Calculated properties

Task: estimate the MACE-MPA-0 (machine-learned potential) result for ordered Mg0.5Hg0.5O (P3m1).
Answer: stiffness matrix element C44 9.63 GPa, Hill-averaged Poisson ratio 0.392, longitudinal wave speed c_L in a polycrystal 3.942 km s⁻¹, polycrystalline transverse sound velocity 1.663 km s⁻¹ and Debye characteristic temperature from elastic data 226.8 K

Q: What does LAK give for Ga (I-43d) (+1% biaxial strain in the (111) plane)?
A: The D(E) averaged from about 0.2 eV below to about 0.2 eV above E_F is 0.356 states/eV per atom.

Q: What does PET-MAD-S 1.6 (machine-learned potential) give for CuIn2PS2 (I-4m2)?
A: The lowest zone-centre optic mode frequency (negative when imaginary) is 58.92 cm-1.

Task: estimate the r2SCAN result for Zr2Nb3C2N3 (I4mm).
Answer: computed bandgap 0.00 eV

Task: estimate the PBEsol result for MnGeO3 (R3c) (P = 5 GPa) (remark: not the ground state).
Answer: net spin moment 1.00 μB/atom

Q: What does rev-vdW-DF2 give for ScGaO3 (P6_3/mmc) (+2.4% (11-20) biaxial strain, out-of-plane dimension fixed)?
A: The computed bandgap is 2.56 eV.

Q: What does r2SCAN give for ordered Sn0.5Si0.5O2 (Cc) (-1.2% uniaxial strain parallel to [010])?
A: The electron effective mass m* is 0.52 m_0.

Task: estimate the PET-OMat-S (machine-learned potential) result for B2 AgZn.
Answer: average volume per atom 16.1 Å3/atom
When AgZn (Pm-3m) is measured, the volume is 15.72 Å³/atom (diffraction).

Task: estimate the LDA result for PbSi2CGe2 (P3m1) (on the lattice of HfSi2CGe2).
Answer: D(E) averaged from about 0.2 eV below to about 0.2 eV above E_F 0.261 states/eV per atom

Q: What does SCAN give for TaNb2VC2 (Cm) (+1.2% uniaxial strain along [100])?
A: The D(E) averaged from about 0.2 eV below to about 0.2 eV above E_F is 0.316 states/eV per atom.

Q: What does rVV10 give for HfGeTi2O8 (Pmm2) (under biaxial strain of -1% in the (001) plane)?
A: The average volume per atom is 11.4 Å3/atom.

Task: estimate the PBEsol result for a sheet of HfSTe (-1.2% biaxial strain in its plane) (remark: doubtful).
Answer: WF 4.64 eV

Q: What does PBEsol give for HfMoN2 (P-6m2) (P = 6 GPa)?
A: The average volume per atom is 10.5 Å3/atom.

Q: What does WC give for SrLaGaO4 (I4mm) (under biaxial strain of +0.5% in the (110) plane)?
A: The directionally averaged hole effective mass (harmonic mean) is 2.250 m_0.

Task: estimate the EAM (force field) result for CoPt3Cu2 (P3m1) (-1.5% biaxial strain in the (11-20) plane).
Answer: elastic strain energy 4.997 meV atom⁻¹ and direction-averaged in-plane stress σ_ip (positive for tension) -4.079 GPa

Task: estimate the r²SCAN+rVV10 result for MoPtSe4 (C2/m).
Answer: ρ_calc 7.848 g/cc, mean nearest-neighbour distance 2.533 Å, a 12.82 Å, lattice constant b 3.533 Å, length of lattice vector c 6.495 Å and conventional unit-cell parameter β 119.2 deg

Task: estimate the PET-OMat-S (machine-learned potential) result for PtNiGe2 (Pmc21) (-2.4% uniaxial strain along [010]).
Answer: elastic strain energy 2.933 meV atom⁻¹ and stress along the uniaxial loading direction (positive for tension) -2.583 GPa

Task: estimate the PBE result for AgCuNiSn (Pmm2) (remark: doubtful: it includes the strain energy of another functional's geometry).
Answer: E_f 0.05 eV atom⁻¹

Task: estimate the EAM (force field) result for TiTaMo4 (P2/m) (under biaxial strain of +1.5% in the (001) plane).
Answer: elastic strain energy 8.187 meV atom⁻¹ and direction-averaged in-plane stress σ_ip (positive for tension) 5.295 GPa

Q: What does PBE give for Zr2NCl (P-6m2) (+2.4% (0001) biaxial strain, out-of-plane dimension fixed)?
A: The D(E) averaged from about 0.2 eV below to about 0.2 eV above E_F is 0.441 states/eV per atom, the average Fermi velocity is 3.559 10⁵ m/s, the elastic strain energy is 18.64 meV atom⁻¹ and the direction-averaged in-plane stress σ_ip (positive for tension) is 7.896 GPa.

Task: estimate the PET-OMat-S (machine-learned potential) result for Hf2ZrTiO8 (P-42m) (remark: without LO-TO splitting).
Answer: highest phonon wavenumber at q = 0 (without LO–TO splitting) 724 cm-1

Task: estimate the PBEsol result for PbSi6C7 (R3m) (under biaxial strain of -1.5% in the (0001) plane).
Answer: a 3.115 Å, length of lattice vector c 55.08 Å, ρ_calc 4.948 g/cc, mean nearest-neighbour distance 1.895 Å, minimum first-shell distance around Si 1.829 Å and maximum distance from Si to its first-shell neighbors 1.905 Å

Q: What does PBE+U give for Na2Ni3VO8 (Pc)?
A: The maximum spin magnetic moment on a single atom is 1.240 Bohr magnetons.

Task: estimate the PBE result for CaPbZr2O6 (Amm2) (remark: doubtful: it includes the strain energy of another functional's geometry).
Answer: E_f -2.87 eV atom⁻¹

Q: What does PBEsol give for C14 ScFe2 (opposite spins on successive (11-20) layers)?
A: The D(E) averaged from about 0.4 eV below to about 0.4 eV above E_F is 1.396 states/eV per atom and the spin polarization ratio near the Fermi energy is -7.07 %.

Q: What does r2SCAN give for rock-salt RbH (Fm-3m)?
A: The directionally averaged hole effective mass (harmonic mean) is 0.928 m_0.

Task: estimate the HSE06 result for ordered In0.2Ga0.8As (R3m).
Answer: computed E_g^dir 0.863 eV
In experiments on In0.2Ga0.8As (alloy, F-43m), the band gap is 1.13 eV (film, 300 K, direct; epitaxial single crystal on (100) GaAs, n = 1e17-1e18 cm-3, electroreflectance).

Task: estimate the PBEsol result for NbZrC2 (R-3m) (using the HfZrC2 cell parameters).
Answer: D(E) averaged from about 0.2 eV below to about 0.2 eV above E_F 0.341 states/eV per atom and average Fermi velocity 5.978 10⁵ m/s

Task: estimate the PBE+U result for Ho5Eu3MnGa3 (P6_3mc).
Answer: E_f -0.18 eV atom⁻¹

Task: estimate the r2SCAN result for ZnSiN2 (R-3m) (under +1.8% shear between [0001] and [11-20]) (remark: doubtful).
Answer: directionally averaged hole effective mass (harmonic mean) 0.661 m_0

Q: What does PBE+D3(BJ) give for Cu2BiSbTe4 (P2_1/m)?
A: The computed E_g^dir is 0.624 eV.

Task: estimate the PBE result for TiC (P6_3/mmc).
Answer: E_f -0.64 eV atom⁻¹
In experiments on TiC (NaCl type, Fm-3m), the formation enthalpy is -184.6 kJ/mol (293 K).